Simulation summary

| Compound | Space group | experiment | Functional | Volume [Å³ per atom] |
|---|---|---|---|---|
| O$_6$Rh$_2$Te | P4$_2$/mnm | - | r2SCAN | 10.9 |
| MnNbO$_3$ | P$\bar{1}$ | - | r2SCAN+U | 11.8 |
| La3Mo2O10 | P1 | - | r2SCAN+U | 14.4 |
| MgO$_2$Zn | Pna2$_1$ | - | r2SCAN | 11.8 |
| CuO$_{14}$S$_2$Te$_2$Tm$_2$ | P$\bar{1}$ | volume = 13.17 Å³/atom (298 K, diffraction) | r2SCAN | 13.0 |
| F$_6$NiV | P$\bar{1}$ | - | r2SCAN+U | 12.0 |
| Cu$_3$F$_3$MoO$_3$ | R3 | - | r2SCAN | 11.9 |
| Ba2Cu2ZrSe5 | C2/m | - | r2SCAN+rVV10 | 24.7 |
| BaO$_{15}$V$_{10}$ | Cmce | volume = 10.47 Å³/atom (diffraction) | r2SCAN+U | 10.8 |
| lithium zinc orthosilicate | Pmn2$_1$ | - | r2SCAN | 10.1 |
| Be$_2$CaN$_2$ | I4/mcm | volume = 10.64 Å³/atom (diffraction) | r2SCAN | 10.5 |
| PdGeS | Pca21 | - | r2SCAN | 17.3 |
| Ag$_2$HgSeSiTe$_3$ | Cm | - | r2SCAN+rVV10 | 29.3 |
| barytocalcite barium calcium carbonate | - | volume = 13.32 Å³/atom (diffraction) | r2SCAN | 13.3 |
| Cu3PO4 | P-43m | - | r2SCAN | 11.2 |
| Zn2FeSbO6 | R3 | - | r2SCAN+U | 10.7 |
| Ba3Ca2Si2N6 | C2/c | - | r2SCAN | 17.2 |
| cerium orthoniobate | C2/c | volume = 13.54 Å³/atom (100 K, diffraction) | r2SCAN+U | 13.7 |
| AlAsSSi | P3m1 | - | r2SCAN+rVV10 | 22.6 |
| ZnRe2O8 | P-3m1 | - | r2SCAN+rVV10 | 15.4 |
| VP2O7 | Fdd2 | VP2O7 (P21): volume = 12.38 Å³/atom (diffraction) | r2SCAN+U | 12.8 |
| BaFMgSb | P4/nmm | - | r2SCAN+rVV10 | 25.6 |
| glaserite-type K3Na(SeO4)2 | P-3m1 | volume = 16.29 Å³/atom (diffraction) | r2SCAN | 15.8 |
| GaSi3C3N | Pm | - | r2SCAN | 10.5 |
| B$_3$CsO$_9$Zn$_4$ | P2/c | - | r2SCAN | 13.1 |
| Ba3SrN2F2 | Cm | - | r2SCAN | 21.9 |
| AgBi$_3$O$_{10}$P$_2$ | P1 | - | r2SCAN | 14.1 |
| Ba$_4$O$_3$ | P$\bar{4}$3m | - | r2SCAN+rVV10 | 31.3 |
| Bi4Te5S | Cm | - | r2SCAN+rVV10 | 33.6 |
| NdHO | P4/nmm | - | r2SCAN | 14.5 |
| YMoN3 | C2/c | - | r2SCAN | 14.9 |
| BaBiClO$_2$ | Cmcm | - | r2SCAN | 22.1 |